Ca3BN3 (P4/mmm): theory against experiment

### Lattice constant a
| source | value | notes |
|---|---|---|
| expt. | 3.549 Å | diffraction |
| GGA-PBE | 3.571 Å | calculated |
| r2SCAN meta-GGA | 3.547 Å | calculated |
| GGA-PBEsol | 3.521 Å | calculated |

### Volume
| source | value | notes |
|---|---|---|
| expt. | 14.78 Å³/atom | diffraction |
| GGA-PBEsol | 14.27 Å³/atom | calculated |
| the RPA on the volume (on PBEsol's orbitals) | 14.75 Å³/atom | calculated |
| rev-vdW-DF2 | 14.69 Å³/atom | calculated |
| SevenNet-l3i5 (machine-learned potential) | 14.89 Å³/atom | calculated |
| WC | 14.31 Å³/atom | calculated |
| r2SCAN0 | 14.53 Å³/atom | calculated |
| HSE06 hybrid DFT | 14.66 Å³/atom | calculated |
| SevenNet-0+D3(BJ) (machine-learned potential) | 14.28 Å³/atom | calculated |
| DFT-LDA | 13.9 Å³/atom | calculated |
| r2SCANh | 14.56 Å³/atom | calculated |
| GGA-PBE | 14.88 Å³/atom | calculated |
| HSEsol | 14.27 Å³/atom | calculated |
| r2SCAN meta-GGA | 14.58 Å³/atom | calculated |
| PBE+rVV10L | 14.63 Å³/atom | calculated |

### Lattice constant c
| source | value | notes |
|---|---|---|
| expt. | 8.214 Å | diffraction |
| GGA-PBE | 8.169 Å | calculated |
| GGA-PBEsol | 8.061 Å | calculated |
| r2SCAN meta-GGA | 8.107 Å | calculated |